Computed values

DFT (PBEsol) gives the (010) surface of orthorhombic Ga (gallium) in No. 64 (11.5 Å slab) a surface energy γ of 1.01 J/m^2. In experiments on Ga (Cmce), the mean surface energy is 0.767 J/m² (283 to 293 K).
DFT (PBE) predicts that the (11-20) surface of trigonal InGaAlAs3 in No. 156 (6.2 Å slab) (remark: doubtful: it includes the strain energy of another functional's geometry) has a surface energy γ of 0.58 J/m^2.
DFT (PBE) gives NbAs2 in C2/m a V/N of 18.4 A^3/atom. In experiments on it, the volume is 18.01 Å³/atom (295 K, diffraction).
rigid-ion Morse (force field) gives ZnNi3O4 in Pm-3m (remark: not the ground state) a bulk modulus B_0 of 194 GPa.
DFT (LDA) gives rhombohedral NaLiTaNbO6 in No. 146 (remark: doubtful) a hole effective mass (harmonic mean over directions) of 2.152 m_0.
DFT (PBEsol) gives the (100) surface of monoclinic Fe2Ni3 in No. 12 (7.1 Å slab) a density of states N(E) averaged over approximately E_F ± 0.2 eV of 1.064 states/eV per atom, a spin polarization near the Fermi level of -66.80 % and a largest on-site spin moment of 2.894 μB.
DFT (PBE) predicts that In substituting for Zr in reidite (ZrSiO4) in I41/a (12.5% In) has a lattice parameter a of 4.774 Å, a cell length c of 10.70 Å, a ⟨d⟩ from the doped site to its 8 NNs of 2.292 Å and a volume change per atom of 0.858 %.
HSE06@PBE predicts that the point defect As_P in cubic gallium phosphide (1 of 16 replaced) has a calculated max. energy gap near E_F of 2.174 eV and a calculated HOMO-LUMO gap of 2.174 eV. In the lab, undoped GaP (sphalerite, F-43m) shows a band gap of 2.24 eV (298 K).
DFT (PBEsol) predicts that hexagonal LaHg2 in No. 191 has a lattice parameter a of 5.009 Å and a cell length c of 3.481 Å. As measured, it has a = 4.958, c = 3.64 Å (AlB2 type).
DFT (PBEsol) gives the neutral point defect Va_Co (site 3 of 4) in rhombohedral Th2Co17 (38 atoms/cell) a density of states N(E) averaged over approximately E_F ± 0.4 eV of 1.228 states/eV per atom, a spin polarization near the Fermi level of -58.98 %, a total spin moment m_s of the cell of 44.91 μB and a largest on-site spin moment of 1.627 μB.
DFT (r2SCAN) predicts that cubic GeTe in Fm-3m (remark: doubtful: it includes the strain energy of another functional's geometry) has a formation energy of 0.00 eV per atom. As measured, GeTe (R3m) has a formation enthalpy of -7.8 kcal/mol (298 K).
DFT (LDA) gives the neutral point defect Va_Au in cubic Li3Au in No. 225 (gold-rich, 32 atoms/cell) (remark: doubtful: it includes the strain energy of another functional's geometry) a ΔE_f of 1.81 eV.
DFT (PBEsol) predicts that alpha-germanium nitride has a lattice parameter a of 8.224 Å and a cell length c of 5.946 Å. When it is measured, a = 8.202, c = 5.941 Å (powder).
DFT (LDA) gives the neutral point defect B_i in hexagonal BN (boron nitride) in No. 187 (36 atoms/cell) a total spin moment m_s of the cell of 1 μB and a largest on-site spin moment of 0.377 μB.
DFT (PBEsol) gives the (11-20) surface of Ti2CN in R-3m (7.5 Å film) a workfunction of 3.69 eV.
DFT (PBEsol) gives the (10-10) surface of B4 magnesium selenide (18.3 Å slab) a CBM depth below vacuum of 3.73 eV.